First-principles data

Compound	Symmetry	Case	Functional	Remark	Result	lab value
tetragonal F4 I1 K1	I4/mcm, tetragonal	-	HSE06@PBE	-	computed band gap 4.44 eV	-
tetragonal Ba1 Ca1 O6 Sn2	P4/mmm, tetragonal	-	revTPSS	-	computed smallest direct gap 2.239 eV	-
Al2 S4 Zn1	-	2D sheet	revPBE	without LO-TO splitting	top optical phonon 562 cm⁻¹	-
cubic perovskite CsCdF3	Pm-3m	-	LDA	-	volume 16.9 Å³ per atom	-
trigonal N2 Nb1 Ta1	P321, trigonal	uniaxial [1-100] strain of -1.5%	PBEsol	-	mean transverse strain 0.394 %	-
LaScO3	P3m1	at 6 GPa	PBEsol	-	volume 13.0 Å³ per atom	LaScO3 (Pnma) at ambient pressure: volume = 13.31 Å³/atom (diffraction)
orthorhombic Li1 O6 P1 Te1	Imma, orthorhombic	-	r²SCAN+D3(BJ)-ATM	doubtful	hole mass (harmonic mean over directions) 2.090 m_e	-
hexagonal C2 Si1 Sn1	P6_3mc, hexagonal	uniaxial [11-20] strain of -0.75%	HSE06@PBE	-	computed band gap 2.41 eV	-
trigonal Al1 In1 Sb2	P3m1, trigonal	-	PBE	-	density 4.817 g/cm³; mean distance to the nearest neighbour 2.744 Å; lattice constant a 4.531 Å; lattice constant c 7.472 Å; mean distance from the Al site to its 4 nearest neighbours 2.736 Å	-
monoclinic Co2 Ni1 Ru1 Si8	C2/m, monoclinic	under biaxial strain of -1% in the (010) plane	revPBE	-	energy relative to the unstrained cell 1.740 meV/atom; mean in-plane stress, positive in tension -2.336 GPa	-
cubic Ru2 Ta1	Fd-3m, cubic	-	SevenNet-0 (machine-learned potential)	-	volume 15.6 Å³ per atom	-
trigonal Cd2 Mg3 O8 Zn3	P3m1, trigonal	-	PBE+D3	-	mean electron mass 0.19 electron masses	-